First-principles data

Calculations on Ni2In-type SrF2 (space group P63/mmc) (at 3 GPa) with DFT-HSE06 yield a computed direct band gap of 8.406 eV and a median optical transition energy of 17.03 eV.

With GLLB-SC, we obtain for S (space group P3$_2$21, No. 154) (+1.5% uniaxial strain along [0001], other dimensions held) a computed direct band gap of 3.700 eV.

With DD-PBE0, we obtain for indium beta-alumina (InAl$_{11}$O$_{17}$) (+1% biaxial strain in the (10-10) plane) a computed direct band gap of 6.074 eV.

With DFT-HSE06, we obtain for CdO (space group Fm-3m) (-1% biaxial strain in the (001) plane) (remark: doubtful) a computed direct band gap of 2.190 eV. As measured, unstrained CdO (Fm-3m) has a smallest direct gap of 2.28 eV (100 K, thermoreflectance).